Q: What does vdW-DF3-opt2 give for α-NbO2 (space group I41/a)?
A: The volume per atom is 11.8 Å³/atom.
As measured, it has a volume of 11.59 Å³/atom (diffraction).

Q: What does MACE-MPA-0 (machine-learned potential) give for hexagonal ScTiSnN (space group P-6m2, no. 187)?
A: The volume per atom is 15.8 Å³/atom.

Q: What does PBEsol give for orthorhombic PbSn2ZnTe4 (space group Pmm2, no. 25) (pressurized to 0.5 GPa)?
A: The volume per atom is 29.5 Å³/atom.

Task: estimate the PBEsol result for trigonal CdHgSe2 (space group P3m1, no. 156).
Answer: volume per atom 28.6 Å³/atom

Q: What does EAM (force field) give for rhombohedral Ta7Co6 (space group R-3m, no. 166)?
A: The volume per atom is 14.6 Å³/atom.

Q: What does r²SCAN+D3(BJ)-ATM give for monoclinic C4O2Se4 (space group P21/c, no. 14) (pressurized to 3 GPa)?
A: The volume per atom is 16.3 Å³/atom.

Task: estimate the HSE06 result for cubic Pb6SiO8 (space group F-43m, no. 216).
Answer: volume per atom 20.3 Å³/atom

Q: What does HSE06 give for CsTaAs2O8 (space group C2/m)?
A: The volume per atom is 18.6 Å³/atom.

Q: What does MACE-MPA-0 (machine-learned potential) give for monoclinic PtPdSi2 (space group P21/m, no. 11) (-1% isotropic strain within the (100) plane)?
A: The volume per atom is 14.8 Å³/atom.

Task: estimate the PBEsol result for orthorhombic InB6N4As3 (space group Imm2, no. 44) (-2.4% isotropic strain within the (010) plane).
Answer: volume per atom 9.8 Å³/atom

Q: What does r2SCAN give for hexagonal Ba3V2O3S4 (space group P63, no. 173)?
A: The volume per atom is 22.4 Å³/atom.
In experiments on it, the volume is 22.12 Å³/atom (293 K, diffraction).

Q: What does PBEsol give for trigonal HfNbCSi (space group P-3m1, no. 164)?
A: The volume per atom is 14.4 Å³/atom.